Computed values

## TlCuPtCl6 (P312)
r2SCAN+rVV10 results
average volume per atom: 26.2 Å^3/atom

## La2Co (Pnma)
r²SCAN results
average volume per atom: 26.5 Å^3/atom

## Rb2NaTlAs2 (Ibam)
r2SCAN+rVV10 results
average volume per atom: 31.3 Å^3/atom

## Zr5Fe4Pd (P4/mmm)
r²SCAN results
average volume per atom: 17.1 Å^3/atom

## MnPO4 (Pnma)
r2SCAN+U results
average volume per atom: 11.0 Å^3/atom

## ordered Ba0.75Ca0.25Se (P4/mmm)
r2SCAN+rVV10 results
average volume per atom: 33.8 Å^3/atom

## Mn2PdCl8 (C2/m)
r2SCAN+U+rVV10 results
average volume per atom: 26.0 Å^3/atom

## Na2Ca2Ta3O10 (I4/mmm)
r²SCAN results
average volume per atom: 13.0 Å^3/atom
observed: volume = 12.73 Å³/atom (diffraction)

## Y3Si (Pnma)
r²SCAN results
average volume per atom: 28.1 Å^3/atom

## cesium tetrafluoroantimonate(III) (Pbam)
r²SCAN results
average volume per atom: 20.0 Å^3/atom
observed: volume = 20.03 Å³/atom (diffraction)

## NaAg3F6 (Amm2)
r²SCAN results
average volume per atom: 15.5 Å^3/atom

## LaAl12 (I4/mmm)
r²SCAN results
average volume per atom: 17.7 Å^3/atom

## Rb2As2P (Fmmm)
r2SCAN+rVV10 results
average volume per atom: 33.5 Å^3/atom

## Y6Zn5 (Immm)
r²SCAN results
average volume per atom: 24.2 Å^3/atom

## K2Yb2BiP (P4mm)
r2SCAN+rVV10 results
average volume per atom: 34.5 Å^3/atom

## C10H11Cl2NO2 (Pc)
r2SCAN+rVV10 results
average volume per atom: 9.9 Å^3/atom

## Pd6Zn5 (Immm)
r²SCAN results
average volume per atom: 14.6 Å^3/atom

## Co8Ir (I4/mmm)
r²SCAN results
average volume per atom: 11.4 Å^3/atom

## Sc10C3Bi4 (I4/mmm)
r²SCAN results
average volume per atom: 20.2 Å^3/atom

## Rb3Pb4F12 (Im-3)
r²SCAN results
average volume per atom: 21.5 Å^3/atom

## Y4PdGa3 (Pmm2)
r²SCAN results
average volume per atom: 23.5 Å^3/atom

## ZrPdGa (Pnma)
r²SCAN results
average volume per atom: 17.6 Å^3/atom

## Cs2HfI5Cl (I4mm)
r2SCAN+rVV10 results
average volume per atom: 41.7 Å^3/atom

## Ag2FeNpO6 (C2/m)
r2SCAN+U results
average volume per atom: 12.3 Å^3/atom

## Mn4Pt15Zn (P4/mmm)
r²SCAN results
average volume per atom: 14.9 Å^3/atom

## Ca2Ag5Ga5 (Pmmm)
r²SCAN results
average volume per atom: 19.3 Å^3/atom

## Li2ZnGeF6 (R3)
r²SCAN results
average volume per atom: 11.1 Å^3/atom

## Tl4SBrF (P2_1/m)
r2SCAN+rVV10 results
average volume per atom: 28.0 Å^3/atom

## NbVPd2 (P4/mmm)
r²SCAN results
average volume per atom: 15.2 Å^3/atom

## ordered TiPdGa0.5Al0.5 (P-6m2)
r²SCAN results
average volume per atom: 15.3 Å^3/atom

## BaYZn3CoO7 (Cmc2_1)
r2SCAN+U results
average volume per atom: 13.8 Å^3/atom

## K3In4Br8 (C2/m)
r2SCAN+rVV10 results
average volume per atom: 36.9 Å^3/atom